Calculated properties

PdAg5Sn2 in P3m1 by DFT (PBEsol) → density of states within about 0.2 eV of the Fermi level 0.329 states/eV per atom
ilmenite-type LiNbO3, P_O center, 1 out of 24 by DD-r²SCANH (remark: doubtful) → computed widest gap near the Fermi level 2.971 eV; vs experimental value: undoped LiNbO3 (R3c): band gap = 3.76 eV (powder, diffuse reflectance)
ordered LaCd0.5Zn0.5AsO in No. 115, V_Zn[0] center, calculated in a cell of 32 atoms by HSE06 hybrid DFT → computed widest gap near the Fermi level 1.759 eV, computed gap between filled and empty levels 0.000 eV
La4FeOsRh2Si8 in No. 8 by MS1 (remark: doubtful: it includes the strain energy of another functional's geometry) → energy of mixing from La2FeRhSi4 and La2OsRhSi4 in the Amm2 structure -1.633 meV/atom